Within HSE03, Sn$_{2}$SSe (space group Amm2, orthorhombic) (on the lattice of Pb2SSe) is found to have a calculated bandgap energy of 0.9 eV.
Within HSE06, Fe$_{4}$O$_{3}$F$_{5}$ (space group Cmcm, orthorhombic) (remark: not the ground state) is found to have a calculated bandgap energy of 0.0 eV.
Within GW (G0W0 from PBE), wurtzite gallium arsenide (-0.75% uniaxial strain along [0001]) is found to have a calculated bandgap energy of 1.2 eV. When unstrained GaAs (phase not stated) is measured, the band gap is 1.4 eV (cesiated surface).
Within rev-vdW-DF2, NbW$_{2}$TiSi$_{4}$ (space group Pmm2, orthorhombic) (+1% uniaxial strain along [010]) is found to have a calculated bandgap energy of 0.0 eV.
CuScS$_{2}$ (space group P3m1, trigonal) (at 6 GPa) was studied in r²SCANh, where its calculated bandgap energy equals 1.7 eV. Experimentally, CuScS2 (P3m1) at ambient pressure has a band gap of 2.05 eV (powder, diffuse reflection spectroscopy).
Within LDA, PbHgS2 (space group P-6m2) is found to have a calculated bandgap energy of 0.0 eV.
Within PBE, TaCu$_{3}$As$_{2}$I$_{2}$ (space group Cmm2, orthorhombic) (+1.5% biaxial strain in the (010) plane, other dimensions held) is found to have a calculated bandgap energy of 0.5 eV.
Cd2Zn3S4Se (space group R3m) (-3.6% biaxial strain in the (0001) plane) was studied in SCAN, where its calculated bandgap energy equals 1.0 eV.